DFT results

| crystal | space group | case | functional | result | measured |
|---|---|---|---|---|---|
| PtCa₄O₆ | R-3c, rhombohedral | element: Ca | r2SCAN, harmonic | lowest optical phonon at Γ (negative if imaginary) by r2SCAN 113 cm⁻¹; highest phonon at Γ without the LO shift by r2SCAN 629 cm⁻¹; lowest phonon among the waves that double the cell (negative if imaginary) by r2SCAN 68 cm⁻¹; most imaginary phonon (negative, or 0 if there is none) by r2SCAN 0 cm⁻¹; top of the phonon spectrum by r2SCAN 647 cm⁻¹; mean phonon frequency by r2SCAN 316 cm⁻¹ | - |
| NiLuSi₃ | Cmmm, orthorhombic | element: Ni | r2SCAN, harmonic | lowest optical phonon at Γ (negative if imaginary) by r2SCAN 81 cm⁻¹; highest phonon at Γ without the LO shift by r2SCAN 483 cm⁻¹; lowest phonon among the waves that double the cell (negative if imaginary) by r2SCAN 53 cm⁻¹; most imaginary phonon (negative, or 0 if there is none) by r2SCAN 0 cm⁻¹; top of the phonon spectrum by r2SCAN 484 cm⁻¹; mean phonon frequency by r2SCAN 249 cm⁻¹ | - |
| CaCl₂ | C2/m, monoclinic | - | r2SCAN, harmonic | lowest optical phonon at Γ (negative if imaginary) by r2SCAN 34 cm⁻¹; highest phonon at Γ without the LO shift by r2SCAN 302 cm⁻¹; lowest phonon among the waves that double the cell (negative if imaginary) by r2SCAN 16 cm⁻¹; most imaginary phonon (negative, or 0 if there is none) by r2SCAN 0 cm⁻¹; top of the phonon spectrum by r2SCAN 361 cm⁻¹; mean phonon frequency by r2SCAN 152 cm⁻¹ | - |
| LiICl4 | P-1 | - | r2SCAN+D4, harmonic | lowest optical phonon at Γ (negative if imaginary) by r2SCAN 71 cm⁻¹; highest phonon at Γ without the LO shift by r2SCAN 357 cm⁻¹; lowest phonon among the waves that double the cell (negative if imaginary) by r2SCAN 27 cm⁻¹; most imaginary phonon (negative, or 0 if there is none) by r2SCAN 0 cm⁻¹; top of the phonon spectrum by r2SCAN 383 cm⁻¹; mean phonon frequency by r2SCAN 158 cm⁻¹ | - |
| AuPdTa | Pnma, orthorhombic | element: Au | r2SCAN, harmonic | lowest optical phonon at Γ (negative if imaginary) by r2SCAN 68 cm⁻¹; highest phonon at Γ without the LO shift by r2SCAN 187 cm⁻¹; lowest phonon among the waves that double the cell (negative if imaginary) by r2SCAN 37 cm⁻¹; most imaginary phonon (negative, or 0 if there is none) by r2SCAN 0 cm⁻¹; top of the phonon spectrum by r2SCAN 195 cm⁻¹; mean phonon frequency by r2SCAN 129 cm⁻¹ | - |
| LaIr2Ge2 | I4/mmm | element: Ge | r2SCAN, harmonic | lowest optical phonon at Γ (negative if imaginary) by r2SCAN 104 cm⁻¹; highest phonon at Γ without the LO shift by r2SCAN 257 cm⁻¹; lowest phonon among the waves that double the cell (negative if imaginary) by r2SCAN 64 cm⁻¹; most imaginary phonon (negative, or 0 if there is none) by r2SCAN 0 cm⁻¹; top of the phonon spectrum by r2SCAN 257 cm⁻¹; mean phonon frequency by r2SCAN 152 cm⁻¹ | - |
| TiS₂ | R-3m, rhombohedral | - | r2SCAN+rVV10, harmonic | lowest optical phonon at Γ (negative if imaginary) by r2SCAN 131 cm⁻¹; highest phonon at Γ without the LO shift by r2SCAN 378 cm⁻¹; lowest phonon among the waves that double the cell (negative if imaginary) by r2SCAN -53 cm⁻¹; frequency of the most imaginary phonon by r2SCAN (negative, or 0 if there is none) -53 cm⁻¹; top of the phonon spectrum by r2SCAN 399 cm⁻¹ | - |
| Pt2InSb | P-6m2 | - | r2SCAN, harmonic | lowest optical phonon at Γ (negative if imaginary) by r2SCAN 76 cm⁻¹; highest phonon at Γ without the LO shift by r2SCAN 183 cm⁻¹; lowest phonon among the waves that double the cell (negative if imaginary) by r2SCAN 47 cm⁻¹; most imaginary phonon (negative, or 0 if there is none) by r2SCAN 0 cm⁻¹; top of the phonon spectrum by r2SCAN 197 cm⁻¹; mean phonon frequency by r2SCAN 114 cm⁻¹ | - |
| AlCuO₂ | R-3m, rhombohedral | - | r2SCAN, harmonic | lowest optical phonon at Γ (negative if imaginary) by r2SCAN -119 cm⁻¹; highest phonon at Γ without the LO shift by r2SCAN 639 cm⁻¹; lowest phonon among the waves that double the cell (negative if imaginary) by r2SCAN -97 cm⁻¹; most imaginary phonon (negative, or 0 if there is none) by r2SCAN -119 cm⁻¹; top of the phonon spectrum by r2SCAN 788 cm⁻¹ | highest zone-centre phonon 767 cm⁻¹ (delafossite, powder, Raman spectroscopy) |
| LuCdIn2 | P4/mmm | element: Cd | r2SCAN, harmonic | lowest optical phonon at Γ (negative if imaginary) by r2SCAN 84 cm⁻¹; highest phonon at Γ without the LO shift by r2SCAN 145 cm⁻¹; lowest phonon among the waves that double the cell (negative if imaginary) by r2SCAN 43 cm⁻¹; most imaginary phonon (negative, or 0 if there is none) by r2SCAN 0 cm⁻¹; top of the phonon spectrum by r2SCAN 157 cm⁻¹; mean phonon frequency by r2SCAN 96 cm⁻¹ | - |
| Sn₄Cu₃Rh₈Ti | Pm-3m, cubic | element: Sn | r2SCAN, harmonic | lowest optical phonon at Γ (negative if imaginary) by r2SCAN 78 cm⁻¹; highest phonon at Γ without the LO shift by r2SCAN 256 cm⁻¹; lowest phonon among the waves that double the cell (negative if imaginary) by r2SCAN 50 cm⁻¹; most imaginary phonon (negative, or 0 if there is none) by r2SCAN 0 cm⁻¹; top of the phonon spectrum by r2SCAN 256 cm⁻¹; mean phonon frequency by r2SCAN 156 cm⁻¹ | - |
| Sn₂LiAs₃O₁₂ | Cmm2, orthorhombic | element: Sn | r2SCAN+rVV10, harmonic | lowest optical phonon at Γ (negative if imaginary) by r2SCAN 100 cm⁻¹; highest phonon at Γ without the LO shift by r2SCAN 842 cm⁻¹; lowest phonon among the waves that double the cell (negative if imaginary) by r2SCAN 60 cm⁻¹; most imaginary phonon (negative, or 0 if there is none) by r2SCAN 0 cm⁻¹; top of the phonon spectrum by r2SCAN 870 cm⁻¹; mean phonon frequency by r2SCAN 423 cm⁻¹ | - |